First-principles data

With PBEsol, we obtain for FeSrO$_2$ (No. 123) a density of electronic states g(E) within roughly 0.2 eV on either side of the Fermi level of 0.460 states/eV per atom, a mean carrier speed at the Fermi energy of 3.621 10⁵ m/s, a spin polarisation near the Fermi level of -61.42 % and a largest single-site spin moment (m$_{max}$) of 2.554 μ_B. As measured, FeSrO2 (P4/mmm) has an ordered moment of 3.6 μB (for Fe, at 10 K, by neutron diffraction, on a powder). Calculations on PbSb (P4/mmm) with PBEsol yield a volume of 30.5 Å³ per atom. With PBE, we obtain for GeSi$_2$N$_4$ (No. 6) (-3% uniaxial strain along [001], other dimensions held) a hole effective mass m$_h$* harmonically averaged over directions of 1.178 m0, a strain-induced change in total energy of 11.79 meV/atom and a tension-positive uniaxial stress of -10.37 GPa. Calculations on In$_2$Sb$_2$Se$_3$Te$_3$ (No. 8) with rev-vdW-DF2 yield a volume of 29.9 Å³ per atom. With PBEsol, we obtain for Fe$_2$Mn (No. 12) a shortest Fe–neighbor distance in the first coordination shell of 2.402 Å and a longest Fe–neighbour distance in the first coordination sphere of 2.486 Å. With PBE, we obtain for Zn$_3$Mg$_4$O$_7$ (No. 166) a volume of 9.9 Å³ per atom. Calculations on wurtzite MgO (P63mc) (+3.6% shear strain between [1-100] and [0001]) with PBE yield a lowest Γ-point phonon frequency excluding acoustic modes (imaginary reported as negative) of 186.3 cm-1, a mean clamped-ion dielectric constant of 2.985 and a long-wavelength refractive index n$_∞$ averaged over polarisation directions of 1.728. In the lab, unstrained MgO (periclase, Fm-3m) shows a refractive index of 1.735 (at 589 nm). In the lab, unstrained MgO (phase not stated) shows an electronic permittivity of 2.95 (square of refractive index, labelled sodium D line). Calculations on Li$_2$AuTi (No. 123) with PET-OMat-S (machine-learned potential) yield a lowest Γ-point phonon frequency excluding acoustic modes (imaginary reported as negative) of 97.91 cm-1. With SevenNet-l3i5 (machine-learned potential), we obtain for Sn$_2$Cs$_2$Cl$_3$Br$_3$ (No. 99) (-0.8% uniaxial strain along [100]) a volume of 38.1 Å³ per atom. Calculations on ordered Cd$_{0.5}$Zn$_{0.5}$O (No. 47) with LDA yield a volume of 11.8 Å³ per atom. Calculations on B2 RuAl (No. 221) with PBE yield a theoretical density of 7.846 g/cm³, a mean nearest-neighbour distance of 2.601 Å, an a-axis length of 3.004 Å and an avg. NN distance at the Al site (8 neighbors) of 2.601 Å. As measured, it has a density of 7.95 g/cm³ (B2) and a = 2.992 Å (diffraction). With PBEsol, we obtain for In$_2$BAs$_3$ (No. 44) a theoretical density of 5.738 g/cm³, a mean nearest-neighbour distance of 2.272 Å, an a-axis length of 3.911 Å, a length of lattice vector b of 11.90 Å, a lattice constant c of 5.784 Å and an avg. NN distance at the B site (4 neighbors) of 2.156 Å.